Computed values

We ran PBE on PbHgSe$_2$ (space group P$\bar{6}$m2) (remark: doubtful: it includes the strain energy of another functional's geometry) and found that its E$_{form}$ is -0.19 eV per atom.
We ran PET-OMat-S (machine-learned potential) on Re$_3$Mn$_3$Pt$_2$ (space group Amm2) and found that its average volume per atom is 13.6 A^3/atom.
We ran PBE on Mg$_2$ZnO$_3$ (space group Immm) (under biaxial strain of +4.5% in the (001) plane) (remark: doubtful) and found that its harmonic average of the effective mass of holes over crystal directions is 2.433 m0.
When zinc blende AlSb is calculated with revPBE (remark: without LO-TO splitting), the highest phonon wavenumber at q = 0 (without LO–TO splitting) is 301 cm⁻¹. Experiment gives it a highest zone-centre phonon of 319 cm⁻¹ (infrared reststrahlen reflectivity).
When KCu$_3$VS$_4$ (space group P$\bar{4}$3m) is calculated with HSEsol, the magnetic moment per atom is 0.11 Bohr magnetons per atom.
When NbTiO$_4$ (space group Cmmm) is calculated with LAK (remark: doubtful: it includes the strain energy of another functional's geometry), the E$_{form}$ is -3.05 eV per atom.
When BeZnS$_2$ (space group P$\bar{6}$m2) is calculated with PBE, the computed energy gap is 2.14 eV.
We ran MACE-MPA-0 (machine-learned potential) on LaMn$_4$Al$_8$ (space group I4/mmm) ((001)-plane biaxial strain: -2.25%, cell clamped out of plane) and found that its strain energy is 12.88 meV per atom and its mean in-plane stress σ$_∥$ (positive = tensile) is -6.196 GPa.
When ScAl$_2$B$_5$As$_8$ (space group Cm) is calculated with LDA (remark: doubtful: the gap is so narrow that the bands may be inverted), the m$_e$* is 0.25 m0.
When α-NaVO$_3$ (under biaxial strain of +0.5% in the (100) plane) is calculated with SevenNet-0 (machine-learned potential), the average volume per atom is 15.1 A^3/atom. Experimentally, unstrained NaVO3 (Cc) has a volume of 13.74 Å³/atom (diffraction).
When HfO$_2$ (space group C2/m) is calculated with LAK, the m$_e$* is 2.45 m0.
We ran PET-MAD-S 1.6+D3(BJ) (machine-learned potential) on Ba2SrSn3O9 (space group P4/mmm) (+3% biaxial strain in the (001) plane, other dimensions held) and found that its strain energy is 27.63 meV per atom and its mean in-plane stress σ$_∥$ (positive = tensile) is 9.870 GPa.
When BaSrHf2O6 (space group #123) is calculated with r²SCAN, the computed lowest direct band-gap energy E$_{dir}$ is 4.213 eV.
We ran r²SCAN on half-Heusler TaFeSb and found that its harmonic average of the effective mass of holes over crystal directions is 0.924 m0, its Hill-averaged shear modulus G$_H$ is 98.11 GPa, its Young's modulus (Voigt–Reuss–Hill average) is 251.1 GPa, its elastic stiffness coefficient c$_{11}$ is 358.7 GPa and its elastic stiffness coefficient c$_{12}$ is 105.4 GPa.
When Al4P2AsSb (space group Cm) is calculated with GFN1-xTB (tight binding) (remark: without LO-TO splitting), the highest phonon wavenumber at q = 0 (without LO–TO splitting) is 415 cm⁻¹.
We ran optB88-vdW on RhPtO$_4$ (space group Pmmm) (under biaxial strain of +2.4% in the (001) plane) and found that its density of states N(E) averaged over approximately E$_F$ ± 0.4 eV is 0.626 states/eV per atom.